DFT results

Q: What does r²SCAN give for SmCo4Cu(10-11) (space group #187)?
A: The surface energy is 1.84 J m⁻².

Q: What does HSE06 give for Li2SrCl4 (space group I-4)?
A: The computed bandgap energy is 6.73 eV.

Measurements on NaYO2 (C2/c) find a volume of 13.62 Å³/atom (diffraction).
Task: estimate the r²SCAN result for sodium yttrium oxide (NaYO<sub>2</sub>) (space group C2/c, No. 15).
Answer: atomic volume 13.6 Å³/atom

Q: What does r²SCAN give for Sc<sub>3</sub>Ir<sub>2</sub>In<sub>3</sub> (space group P-62m, No. 189)?
A: The ρ<sub>calc</sub> is 9.08 g/cc, the E<sub>hull</sub> (compound itself excluded from the hull) is 3 meV atom⁻¹ and the electronic density of states at the Fermi level N(E<sub>F</sub>) is 0.59 per eV per atom.

Q: What does HSE06+D3 give for ZnBe2Te3 (space group Imm2)?
A: The computed lowest direct bandgap is 2.77 eV, the ρ<sub>calc</sub> is 5.57 g/cc and the E<sub>hull</sub> (compound itself excluded from the hull) is 13 meV atom⁻¹.

Task: estimate the r²SCAN result for Sr<sub>2</sub>AsF (space group Pmmn, No. 59).
Answer: elastic shear modulus 25 GPa and Young's modulus of elasticity 63 GPa

Task: estimate the r2SCANh result for Ca<sub>5</sub>Si<sub>2</sub>N<sub>6</sub> (space group C2/c, No. 15).
Answer: ΔE<sub>f</sub> -1.35 eV atom⁻¹

Task: estimate the r²SCAN result for La2Ir2O7 (space group Fd-3m) (remark: the magnetic order is undecided).
Answer: net spin moment 0.12 μB/atom

Q: What does r²SCAN give for ZrNiSb (space group Pnma)?
A: The net spin moment is 0.00 μB/atom.

Task: estimate the r²SCAN result for Hf<sub>2</sub>GaN (space group P6<sub>3</sub>/mmc, No. 194).
Answer: ρ<sub>calc</sub> 11.90 g/cc, E<sub>hull</sub> (compound itself excluded from the hull) 46 meV atom⁻¹, atomisation energy per atom 6.30 eV atom⁻¹ and electronic density of states at the Fermi level N(E<sub>F</sub>) 0.29 per eV per atom

Experimentally, Hf2Co (Fd-3m) has a band gap of 0 eV (E9_3, a metal, no gap).
Q: What does PBEsol+DMFT at 600 K with a fixed double counting, paramagnetic give for Ti2Ni-type Hf<sub>2</sub>Co?
A: The charge gap of the paramagnetic DMFT solution is 0.0 eV, the DMFT mass renormalization is 1.10, the linear specific-heat coefficient γ (DMFT, per f.u.) is 7.0 mJ/(mol K²), the largest instantaneous local magnetic moment along one axis from DMFT is 1.45 μB and the largest long-time local moment (z component, paramagnetic DMFT) is 0.09 μB.

Q: What does r²SCAN give for the (100) Hf<sub>3</sub>TiN<sub>4</sub> surface (space group Cmmm, No. 65)?
A: The surface energy is 1.62 J m⁻².

Task: estimate the r²SCAN result for the (110) Th<sub>2</sub>NiZnGe<sub>2</sub> surface (space group Pmm2, No. 25).
Answer: surface energy 1.37 J m⁻²

Task: estimate the diffusion Monte Carlo on cohesion (with LDA's fixed nodes) result for potassium hexafluoroyttrate (K<sub>3</sub>YF<sub>6</sub>) (space group P2<sub>1</sub>/c, No. 14).
Answer: cohesive energy E<sub>coh</sub> from diffusion quantum Monte Carlo 4.773 eV atom⁻¹

As measured, LiTlHPO3 (C2) has a density of 4.91 g/cm³ (monoclinic, single crystal).
Task: estimate the HSE06+D3 result for LiTlHPO<sub>3</sub> (space group C2, No. 5).
Answer: computed lowest direct bandgap 5.28 eV, ρ<sub>calc</sub> 5.14 g/cc and E<sub>hull</sub> (compound itself excluded from the hull) 49 meV atom⁻¹

Q: What does r²SCAN give for the (104) La<sub>5</sub>Ag<sub>3</sub> surface (space group P4/mmm, No. 123)?
A: The surface energy is 0.80 J m⁻².

Experimentally, Cs2SnCl6 (Fm-3m) has a band gap of 3.9 eV (vacancy-ordered double perovskite).
Q: What does HSE06 give for vacancy-ordered double perovskite cesium hexachlorostannate?
A: The computed bandgap energy is 3.94 eV.

Task: estimate the r²SCAN result for GaV<sub>2</sub>MoO<sub>6</sub> (space group R3, No. 146).
Answer: maximum local magnetic moment 1.54 μB and magnetization 0.00 T

Task: estimate the r²SCAN result for the (111) surface of As2Se5 (space group Fdd2) (remark: perhaps lowered by a distortion).
Answer: surface energy 0.22 J m⁻²

Experiment gives CuAsSe (Pbcn) a volume of 21.29 Å³/atom (diffraction).
Task: estimate the r²SCAN result for CuAsSe (space group Pbcn, No. 60).
Answer: atomic volume 21.4 Å³/atom

Q: What does r2SCAN+rVV10 give for CuC6H10O4N2·2H2O (space group P21)?
A: The elastic shear modulus is 11 GPa and the Young's modulus of elasticity is 28 GPa.

When ZnSe0.5Te0.5 (alloy, F-43m) is measured, the band gap is 2.12 eV.
Task: estimate the HSEsol result for Zn<sub>2</sub>TeSe (space group P-4m2, No. 115).
Answer: computed bandgap energy 1.88 eV

Q: What does r2SCAN+rVV10 give for the (010) face of fluoranil (C<sub>6</sub>O<sub>2</sub>F<sub>4</sub>) (space group P2<sub>1</sub>/c, No. 14)?
A: The surface energy is 0.20 J m⁻².

Task: estimate the r2SCAN+DMFT at 600 K with a fixed double counting, paramagnetic result for Ti<sub>4</sub>TaC<sub>4</sub> (space group I4/m, No. 87).
Answer: charge gap of the paramagnetic DMFT solution 0.0 eV, DMFT mass renormalization 1.07, linear specific-heat coefficient γ (DMFT, per f.u.) 8.8 mJ/(mol K²), largest instantaneous local magnetic moment along one axis from DMFT 1.50 μB and largest long-time local moment (z component, paramagnetic DMFT) 0.00 μB